Computed values

Li2HgGaAlS5 [C2]; r2SCAN; formation energy -1.1 eV/atom
KLaBe2Si2 [P-3m1, #164], face: (0 0 1); r2SCAN; mean surface energy of the equilibrium shape 0.69 J/m²; share of the equilibrium shape on its main form of face 41 %; flatness of the equilibrium shape 1.35; elongation of the equilibrium shape 1; sphericity of the equilibrium shape 0.92; formation energy of a 5 nm particle -0.083 eV per atom
ScPt5Ge [P4/mmm]; r2SCAN; formation energy -0.9 eV/atom
Ba2CoSbO6 [P-6m2, #187]; r2SCAN+U; formation energy -2.2 eV/atom
Ca3IrN [Cmcm]; r2SCAN; shear modulus 34 GPa; Young's modulus 86 GPa
GeO2 [Cm]; r2SCAN; formation energy -1.8 eV/atom [measured: GeO2 (phase not stated): formation enthalpy = -580 kJ/mol (298 K)]
Nb6AsSe2 [Pnnm]; r2SCAN; volume 17 Å³/atom
SbSe2 [C2/m]; r2SCAN+rVV10; magnetic moment 0.0 μB/atom
Na5TaWSe8 [P-4]; HSE06; theoretical least direct gap 1.81 eV
BiAsO3 [P21/c, #14]; HSE06; formation energy -1.2 eV/atom
Ti6Ni17Ge4Si3 [I4/mmm]; r2SCAN; density 7.61 g/cm³; energy above competing phases 90 meV/atom; cohesive energy 5.06 eV/atom; states at Fermi level 0.79 per eV per atom
Ca5Sn2As6 [Pbam, #55]; r2SCAN; formation energy -1.0 eV/atom
Ba2Bi2O5 [Pbam, #55]; HSEsol; volume 18 Å³/atom
β-In2Se3; r2SCAN+rVV10; volume 25 Å³/atom [measured: volume = 27.85 Å³/atom (diffraction)]
Na4Al3Ge3O14H [Cc, #9], no spin; r2SCAN; density 2.84 g/cm³; cohesive energy 4.94 eV/atom
Ta3Ni7Te2 [P-4m2, #115]; r2SCAN; volume 16 Å³/atom
Ru2ZnSn [Fm-3m]; r2SCAN+rVV10; density 10.86 g/cm³; energy above competing phases 64 meV/atom; cohesive energy 4.71 eV/atom; states at Fermi level 0.85 per eV per atom
Hf4AlN2 [Cmcm, #63]; r2SCAN; bulk modulus 185 GPa
Hf4Al3Ge5 [Pmm2, #25]; r2SCAN; volume 18 Å³/atom
Co15Ni2Pb [P4/nmm, #129]; r2SCAN; magnetic moment 1.6 μB/atom
Ba4Sc2Hf2O11 [P4/mmm, #123]; HSE06; theoretical least direct gap 3.22 eV; density 6.79 g/cm³; energy above competing phases 23 meV/atom
ReCl3 [P21/m, #11]; r2SCAN+rVV10; magnetic moment 0.0 μB/atom
Gd4InAl3Ta2O16 [P21, #4]; HSE06; theoretical band gap 2.5 eV
HfSiSe [P4/nmm, #129]; r2SCAN; density 8.20 g/cm³; cohesive energy 5.62 eV/atom; states at Fermi level 0.167 per eV per atom [measured: density = 8.65 g/cm³ (tetragonal, X-ray density)]